Compound & Symmetry & Case & Theory & Result & experiment \\
\hline
Al₄Sn₂TeS & No. 82 & - & HSE & average electron effective mass 0.17 m0 & - \\
ZnP2 & P63/mmc & on the lattice of HgP2 & LDA & lowest zone-centre optic mode frequency (negative when imaginary) -48.92 cm⁻¹ & - \\
SnHfSi₂O₈ & No. 35 & - & GGA-PBEsol & polycrystalline transverse sound velocity 4.429 km s⁻¹; ΘD (elastic) 680.9 K & - \\
Mg2Zn4Se5Te & P3 & - & r2SCAN+SOC & volume per atom 24.9 A^3/atom & - \\
In2GaAlN4 & P-42m & -3% biaxial strain in the (001) plane, other dimensions held & GGA-PBEsol & theoretical minimum direct band gap 0.965 eV & - \\
Ge₅Si₂C & No. 35 & at 4 GPa & r²SCAN & lowest zone-centre optic mode frequency (negative when imaginary) 92.40 cm⁻¹ & - \\
MgCrO₄ & No. 63 & - & vdW-DF-cx & volume per atom 12.3 A^3/atom & volume 11.78 Å³/atom (diffraction) \\
BN & P-6m2 & at 3 GPa & r2SCAN+rVV10 & volume per atom 8.2 A^3/atom & BN (F-43m) at ambient pressure: volume 5.91 Å³/atom (diffraction) \\